| crystal | symmetry | case | functional | remark | result | measured |
|---|---|---|---|---|---|---|
| rock-salt MgS | Fm-3m | +1.5% shear strain between [110] and [001] | PBEsol | - | G_VRH 54.94 GPa; E_Hill 133.5 GPa; energy relative to the unstrained structure 0.665 meV/atom; τ 0.812 GPa; Poisson's ratio (Voigt–Reuss–Hill average) 0.215 | - |
| tetragonal ZnIn2Se4 | I-4 | - | rev-vdW-DF2 | - | computed energy gap 0.81 eV | band gap 1.82 eV (defect chalcopyrite, photoelectric) |
| Ga2AlAs3 | I-4m2 | on the lattice of Ga2AlP3 | PBEsol | - | lowest zone-center optical phonon frequency (negative if imaginary) 58.47 cm^-1 | - |
| cubic MgPb3S4 | Pm-3m | - | LDA | doubtful: it includes the strain energy of another functional's geometry | ΔEf -0.74 eV atom⁻¹ | - |
| L12 TiRh3 | - | - | PW91 | - | atomic volume 14.3 Å3/atom | volume 13.96 Å³/atom (diffraction) |
| cubic Ir2GeSi | Fm-3m | - | PBE | doubtful | net spin moment 0.00 μB/atom | - |
| hexagonal ScAuC | P63mc | - | revPBE | - | harmonic mean of the directional hole effective masses 1.445 m0 | - |
| tetragonal TiTa2VC4 | P4/mmm | - | PBEsol | - | c33 723.3 GPa; c44 191.2 GPa; Poisson's ratio (Voigt–Reuss–Hill average) 0.208; longitudinal sound speed in the polycrystalline material 7.795 km s⁻¹; aggregate shear-wave velocity VS 4.731 km s⁻¹; ΘD (elastic) 717.1 K | - |
| trigonal SnSi3 | P3m1 | under biaxial strain of -1% in the (0001) plane | PET-MAD-S 1.6 (machine-learned potential) | - | atomic volume 23.2 Å3/atom | - |
| Li2MoO4 | Fd-3m | - | RPBE | - | atomic volume 11.6 Å3/atom | Li2MoO4 (R-3): volume 13.49 Å³/atom (150 K, diffraction) |
| CsCl-type RhY | - | - | PET-OMAD-S (machine-learned potential) | - | G_VRH 31.32 GPa; E_Hill 85.85 GPa; c11 142.4 GPa; c12 94.39 GPa; c44 37.41 GPa; Poisson's ratio (Voigt–Reuss–Hill average) 0.370 | - |
| cubic SnSi3C4 | P-43m | - | PBEsol | - | optical birefringence (extraordinary minus ordinary) 0.000 | - |
| tetragonal TiH2 | I4/mmm | lattice parameters set to ZrH2 values | LAK | - | mean density of states in a window of roughly ±0.2 eV centred on EF 0.388 states/eV per atom; ⟨vF⟩ 2.420 10⁵ m/s | - |
| 2H-SiC | - | under biaxial strain of +3% in the (0001) plane | PBE0@PBE | - | computed energy gap 3.91 eV | unstrained SiC (2H, P63mc): band gap 3.3 eV |
| cubic NaBr | Fm-3m | lattice parameters set to NaCl values | PBE | - | harmonic mean of the directional hole effective masses 0.875 m0 | - |
| BeTaSi | P63/mmc | - | PET-OMAD-S (machine-learned potential) | - | G_VRH 122.5 GPa; E_Hill 296.4 GPa; c11 349.0 GPa; c12 128.9 GPa; c13 78.65 GPa; c33 282.3 GPa | - |
| tetragonal IrRhAl2 | P4/mmm | - | PET-OMAD-S (machine-learned potential) | - | B0 210 GPa | - |
| trigonal K2PdC2 | P-3m1 | +1% uniaxial deformation along [0001] | PBEsol | - | average lateral strain -0.195 % | - |
| Co2HfSi2 | I4/mmm | - | PET-OMAD-S (machine-learned potential) | - | B0 189 GPa | - |
| anduoite (RuAs2) | - | - | PET-OMat-S+D3(BJ) (machine-learned potential) | - | κl,avg (300 K) 34.80 W/m·K; directionally averaged lattice thermal conductivity at 300 K without isotope scattering 36.98 W/m·K | thermal conductivity 16 W/(m K) (polycrystal, 295 K, laser flash) |
| wurtzite AlN | P63mc | - | PBE | - | atomic volume 10.6 Å3/atom | volume 10.43 Å³/atom (diffraction) |
| bcc Ba | - | -2.4% uniaxial deformation along [111] | r2SCAN | - | basal-plane resistivity due to electron-phonon scattering at 300 K 24.04 uOhm cm; ρph(300 K) along c 26.26 uOhm cm; electron-phonon coupling constant λ 0.224; electron mean free path at 300 K 13.44 nm | unstrained Ba (Im-3m): resistivity 36 μΩ cm (293 K); unstrained Ba (bcc, Im-3m): resistivity 35.7 μΩ cm (293 K) |
| orthorhombic Si2As2O | Cmc21 | - | PBEsol | - | atomic volume 19.7 Å3/atom | - |
| tetragonal WTaGe2Si2 | P4/mmm | - | PBEsol | - | ΔEf -0.31 eV atom⁻¹ | - |